Calculated properties

Zr₃CN [R3̄] by r²SCAN => DOS near E_F (about ±0.2 eV) 0.689 states/eV per atom
Ti₂AgZn [P4/mmm] by PBEsol => magnetic moment per atom 0.05 μ_B/atom
ZrMoSe₄, sheet, +2% in-plane uniaxial strain perpendicular to the shortest lattice vector by revPBE => vacuum work function 5.49 eV
fcc Ir, P = 3 GPa by MACE-MPA-0 (machine-learned potential) => volume 14.2 A^3/atom [experimental value: Ir (Fm-3m) at ambient pressure: volume 14.15 Å³/atom (diffraction)]
BaSrZr₂O₆ [P4/mmm], shear strain of +5.4% between the [100] and [001] directions by PBEsol => direction-averaged hole mass m_h (harmonic mean) 1.310 mₑ, E_strain 10.35 meV per atom, tangential stress 4.274 GPa
Ba3Al2SnO8 [Cm] by PBE+U => direction-averaged hole mass m_h (harmonic mean) 2.023 mₑ
In₄GaSc₃N₈ [P3m1], in the In₄GaAl₃N₈ lattice by r²SCAN => average nearest-neighbor distance ⟨d_NN⟩ 2.017 Å, average of the 4 shortest interatomic distances from the Sc site 2.024 Å
In3GaAl2N6 [P3m1], -1% uniaxial strain along [0001] by MACE-MPA-0+D3(BJ) (machine-learned potential) => E_strain 0.957 meV per atom, σ (uniaxial, tension positive) -2.290 GPa
Sn₃Ge₃N₈ [Pm], +2.25% equibiaxial strain in (100) by HSE06@PBE => computed E_g (direct) 1.648 eV
MgCdTe₂ [I4̄2d], uniaxial strain ∥ [001]: +2% by PBEsol => lowest zone-centre optic mode frequency (negative when imaginary) 39.66 cm^-1, mean electronic dielectric constant ε_∞ 6.925, directionally averaged long-wavelength refractive index 2.631
Ba₂AsNbO₆ [P4/mmm] by MACE-MPA-0 (machine-learned potential) => volume 14.7 A^3/atom
Ta2SSe3 [P3m1] by PBE+D3(BJ) => enthalpy of formation -0.90 eV/atom